Computed values

crystal  space group  system  measured  functional  remark  result
B1 Ga1 P2 Si4  I-4, tetragonal  -  -  r2SCAN+D3(BJ)  -  heat of formation -0.07 eV atom⁻¹
Nb2 Se1  -  (100) thin film, about 14 Å thick, with V for the outermost Nb  -  optB88-vdW  -  work function 3.85 eV
In5P2As3  C2  N substituting for P, 1 in 6  In5P2As3 (alloy, F-43m): band gap = 0.79 eV (film, 77 K, photoluminescence)  HSE06  -  calculated widest gap in the density of states around E<sub>F</sub> 0.510 eV; calculated energy separation between the highest filled and lowest empty states 0.510 eV
Nb1 Ru1 Ta1  Fmm2, orthorhombic  -  -  MACE-MPA-0 (machine-learned potential)  -  Hill-averaged shear modulus G<sub>H</sub> 69.43 GPa; VRH Young's modulus 190.5 GPa; mixing enthalpy with respect to I4/mmm Ta<sub>2</sub>Ru and I4/mmm Nb<sub>2</sub>Ru -12.22 meV atom⁻¹; ν<sub>VRH</sub> 0.372; longitudinal sound speed in the polycrystalline material 5.230 km/s; transverse sound velocity v<sub>t</sub> of the polycrystalline aggregate 2.360 km/s
Te3 Y2  Fddd, orthorhombic  (010) slab, 12.1 Å film  -  HSE06  -  surface energy γ 0.36 J m⁻²
L12 FePd<sub>3</sub>  -  substitutional Mo impurity at the Fe site, 1 in 8  -  r2SCAN+rVV10  doubtful  net μ<sub>spin</sub> per cell 32.69 Bohr magnetons
HgZn2S2Se  P3m1  Au substituting for Hg, 1 in 4  -  r²SCAN  -  energy of substitution 1.14 eV
Al5 Cu1  P4/mmm, tetragonal  -  -  r²SCAN  -  N(E) within ~0.2 eV of E<sub>F</sub> 0.349 states/eV per atom
Ba2 Sr1 Zn1  -  (110) thin film, about 8 Å thick, with La for the outermost Ba  -  PBEsol  -  N(E) within ~0.2 eV of E<sub>F</sub> 1.399 states/eV per atom
CuZnAs  P-3m1  -  -  MVS  -  N(E) within ~0.2 eV of E<sub>F</sub> 0.216 states/eV per atom
TiTa2Ru6Al3  P-3m1  -  -  r²SCAN  -  N(E) within ~0.4 eV of E<sub>F</sub> 0.470 states/eV per atom
B2 Ta1  I4<sub>1</sub>/amd, tetragonal  (100) slab, 4.8 Å film  -  PBEsol  -  surface energy γ 3.07 J m⁻²
NiAs-type PtSn  P6<sub>3</sub>/mmc, hexagonal  -  -  HSE06  -  N(E) within ~0.4 eV of E<sub>F</sub> 0.276 states/eV per atom
In5 Te6  C2/m, monoclinic  neutral Te vacancy (site 2 of 2), 33-atom cell, In-rich  -  r2SCAN+SOC  doubtful: it includes the strain energy of another functional's geometry  E<sub>f</sub> 0.86 eV
Ba4 Cu1 Pd1 Zn2  P-6m2, hexagonal  substitutional Mg impurity at the Zn site (next to 3 Pd), 1 in 8  -  r²SCAN  -  N(E) within ~0.4 eV of E<sub>F</sub> 0.856 states/eV per atom
ordered Mg<sub>0.25</sub>Cd<sub>0.5</sub>Zn<sub>0.25</sub>Te  Pmm2, orthorhombic  neutral Zn vacancy, 32-atom cell, from the pure elements  -  vdW-DF2  doubtful: it includes the strain energy of another functional's geometry  E<sub>f</sub> 1.88 eV
ordered GeSn<sub>0.5</sub>Si<sub>0.5</sub>C<sub>3</sub>  Cm, monoclinic  -  -  r²SCAN  -  N(E) within ~0.4 eV of E<sub>F</sub> 0.180 states/eV per atom
Co1 Rh1 Se4 Ti1  Cm, monoclinic  (010) slab, 7.0 Å film  -  r²SCAN  -  surface energy γ 0.73 J m⁻²
ordered Hf<sub>3.5</sub>Ti<sub>0.5</sub>C<sub>3</sub>N  Cm, monoclinic  neutral C on the N site (site 2 of 2), 32-atom cell, from the pure elements  -  MACE-MPA-0 (machine-learned potential)  -  E<sub>f</sub> 1.83 eV
Pt3 V2 Zn1  P4/mmm, tetragonal  (110) slab, 7.7 Å film  -  SOGGA  -  N(E) within ~0.2 eV of E<sub>F</sub> 1.021 states/eV per atom
Pb4 Se2 Sn1 Te3  C2/m, monoclinic  -  -  PBEsol  doubtful: it relaxed to a cell whose proportions differ from the given one's by over 8%  mean atomic volume 30.9 Å3/atom
Hg1 Sn1 Te4 Tl2  I-42m, tetragonal  -  -  HISS+SOC  -  calculated direct gap E<sub>g</sub>,dir 0.968 eV
Ge1 O2  I-42d, tetragonal  neutral O vacancy, 24-atom cell  -  r²SCAN  -  mean outward relaxation of the nearest neighbours around the defect -0.271 angstrom; greatest distance moved by any host atom 0.445 angstrom
Ni1 Pt1  P3m1, trigonal  (11-20) slab, 6.7 Å film  bulk Pt0.5Ni0.5 (alloy, disordered fcc, Fm-3m): band gap = 0 eV (a metal, no gap)  HSE06  -  calculated band-gap energy 0.00 eV
AuAg5Zn6  Cmmm  (010) surface, 6.6 Å film  -  HSE06  doubtful: the k-mesh, or the interpolation on it, may be too coarse  work function 4.50 eV
monoclinic WO3  P21/c  Zn substituting for W (site 2 of 2), 1 in 8  -  HSE06  -  calculated energy separation between the highest filled and lowest empty states 0.000 eV; net μ<sub>spin</sub> per cell 4 Bohr magnetons; maximum site-projected spin moment 0.828 Bohr magnetons
As2 Sc6 Se3 Si1  C2/m, monoclinic  neutral Se vacancy (site 2 of 2), 36-atom cell  -  r2SCAN+SOC  -  N(E) within ~0.4 eV of E<sub>F</sub> 0.350 states/eV per atom
Ag1 Ca1 N1 Rh1 Sr1  Pmmm, orthorhombic  -  -  BEEF-vdW  -  mean atomic volume 21.6 Å3/atom
β-ZnP<sub>2</sub>  P2<sub>1</sub>/c, monoclinic  substitutional Ga impurity at the Zn site (site 1 of 2), 1 in 8  undoped ZnP2 (beta, monoclinic, P21/c): band gap = 1.6 eV (exciton optical spectroscopy)  HSE06  -  calculated widest gap in the density of states around E<sub>F</sub> 1.307 eV; calculated energy separation between the highest filled and lowest empty states 0.000 eV
tetragonal perovskite SrNbO<sub>3</sub>  I4/mcm, tetragonal  (100) slab, 5.7 Å film  -  HSE06  -  N(E) within ~0.2 eV of E<sub>F</sub> 0.463 states/eV per atom
Ge7 S1 Sb1 Se6 Te1  P1, triclinic  far pair  -  r2SCAN+rVV10  doubtful: the reference from which the result counts may be unsound  pair interaction energy (negative = attractive) -0.064 eV
Bi1 Ga1 Ir2 Nb2  I-42d, tetragonal  -  -  HSE06  -  a-axis length 6.145 angstrom; c-axis lattice parameter 12.26 angstrom; crystallographic density D<sub>x</sub> 12.18 g/cm^3; nearest-neighbor distance averaged over all atoms 2.596 angstrom; average distance from Bi to its 4 nearest neighbors 2.706 angstrom